Calculated properties

We ran PBE+D3(BJ) on Al3GaO6 [Cm] (-4.5% biaxial strain in the (010) plane) and found that its mean electron mass is 0.38 electron masses.
When monoclinic Na₆GeWO₈ [P2] is calculated with PBEsol (remark: doubtful), the mean electron mass is 1.01 electron masses.
When tetragonal Cs₂K₃NaO₂Te [P-4m2] is calculated with r²SCAN, the mean electron mass is 0.42 electron masses.
When defect chalcopyrite CdGa₂Se₄ (+4.5% biaxial strain in the (001) plane) is calculated with PBEsol, the mean electron mass is 0.13 electron masses. As measured, unstrained CdGa2Se4 (I-4) has an electron mass of 0.14 m_e (single crystal, 13 K, analysis of measured exciton spectra).
When rhombohedral Ba₃Mn₂O₈ [R-3m] (+1.5% uniaxial strain along [0001]) is calculated with PBEsol, the mean electron mass is 1.64 electron masses.
We ran r²SCAN on monoclinic GeSi₂O₆ [C2] (+1% biaxial strain in the (100) plane) and found that its mean electron mass is 0.53 electron masses.
When a sheet of HfZrSiGeTe₈ is calculated with PBE, the mean electron mass is 0.51 electron masses.
We ran LDA on hexagonal WMoS₂Se₂ [P-6m2] (-0.75% uniaxial strain along [1-100]) (remark: doubtful) and found that its mean electron mass is 0.48 electron masses.
We ran MS2 on rhombohedral LiGaSTe [R3m] and found that its mean electron mass is 0.28 electron masses.
We ran optB88-vdW on tetragonal SrCaTi₂O₆ [I-42m] (-4.5% biaxial strain in the (001) plane, other dimensions held) (remark: doubtful) and found that its mean electron mass is 0.93 electron masses.
We ran vdW-DF-cx on orthorhombic Mg₂Cd₃Hg₃S₈ [P222] and found that its mean electron mass is 0.12 electron masses.
We ran MS2 on monoclinic LaYTaNbO₈ [P2] and found that its mean electron mass is 2.29 electron masses.
When RbGaO2 [Fd-3m] (+2% biaxial strain in the (001) plane) is calculated with LDA, the mean electron mass is 0.30 electron masses.
We ran GLLB-SC on trigonal AlB₂P₃ [P3m1] (+1% uniaxial strain along [0001]) and found that its mean electron mass is 0.39 electron masses.
We ran r²SCAN on monoclinic CdSn₂O₃ [C2/m] and found that its mean electron mass is 0.44 electron masses.
When cubic Cs₂AgYCl₆ [Fm-3m] (+4.5% uniaxial strain along [001]) is calculated with PBEsol, the mean electron mass is 0.38 electron masses.